First-principles data

## I2O6S (C2/c), atomically thin sheet, 1L nanosheet
PBE+D3(BJ) results
EA: 5.26 eV

## (1 0 0) m-O2Zr surface, d_slab = 15.2 Å
DFT (PBE) results
EA: 3.76 eV
experiment: O2Zr (phase not stated): electron affinity = 2.07 eV

## MgZnPI (P3m1), (11-20) surface, 4.3 Å film
optB88-vdW results
EA: 3.15 eV

## (1 1 0) zinc-blende SZn surface (F-43m), d_slab = 11.4 Å
DFT (PBE) results
EA: 3.58 eV
experiment: electron affinity = 3.8 eV ((110) face, photoemission ionisation energy minus band gap)

## (11-20) Al2PSb surface (P3m1), d_slab = 8.2 Å
LAK results
EA: 3.63 eV

## (1 0 0) double perovskite MgO6Sr2W surface (I4/m), d_slab = 11.3 Å
r2SCAN meta-GGA results
EA: 3.24 eV

## Sb2Se3 (Pnma), atomically thin sheet, thickness of 2 layers
PBE+D3(BJ) results
EA: 4.23 eV
experiment: Sb2Se3 (Pnma): electron affinity = 4.15 eV

## stishovite (O2Si), (0 0 1) slab, d_slab = 5.4 Å
DFT (PBE) results
EA: 3.69 eV
experiment: O2Si (amorphous): electron affinity = 0.9 eV (300 K, approximate)

## (10-10) wurtzite AlP surface (P6_3mc), d_slab = 10.0 Å
optB88-vdW results
EA: 4.05 eV

## (11-20) AlIn2P3 surface (P3m1), d_slab = 8.2 Å
HSE06 hybrid DFT results
EA: 3.72 eV

## S3SeSn2 (P-3m1), atomically thin sheet, thickness of 3 layers
DFT-LDA results
EA: 5.54 eV

## (1 1 0) rutile HfO2 surface (P4_2/mnm), d_slab = 10.4 Å
revPBE results
EA: 3.90 eV
experiment: HfO2 (phase not stated): electron affinity = 2.5 eV

## (0 0 1) wolframite-type NiO4W surface, d_slab = 9.8 Å
DFT (PBEsol) results
remark: not the ground state
EA: 5.93 eV

## Ga2S2Se (Imm2), (100) surface, 5.6 Å film
PBEsol+D3(BJ) results
EA: 4.28 eV

## 3R-MoSSe (R3m), atomically thin sheet, thickness of 2 layers
PBE+D2 results
remark: doubtful
EA: 4.89 eV

## InGaP2 (P3m1), (11-20) surface, 8.1 Å film
DFT (PBE) results
EA: 3.78 eV

## 4H-GaSe, atomically thin sheet, thickness of 4 layers
HSE06@PBE results
EA: 3.80 eV
experiment: GaSe (phase not stated): electron affinity = 3.35 eV

## MoSe2, Nb-for-Mo substitution (Nb(Mo)) in a sheet, x_Nb = 14.3%
HSE06 hybrid DFT results
EA: 5.56 eV

## PbSe, (001) slab, about 9 Å thick, with strontium in place of the outermost lead
WC results
EA: 2.76 eV

## (11-20) GaIn4Sb5 surface (R3m), d_slab = 4.6 Å
PBE+D3(BJ) results
EA: 3.78 eV

## PbHgSeTe (P63mc), sheet, 2 layers
PBEsol+D3(BJ) results
remark: doubtful
EA: 5.40 eV

## S2W, neutral W vacancy (V(W)) in a sheet, cell size N_atoms = 36
DFT-LDA results
EA: 5.56 eV

## (11-20) CuPt-ordered AlInP2 surface (R3m), d_slab = 4.0 Å
DFT (PBE) results
EA: 3.87 eV

## Hf3ZrS4Se4 (Pm), sheet, 2 layers
DFT (PBE) results
EA: 5.24 eV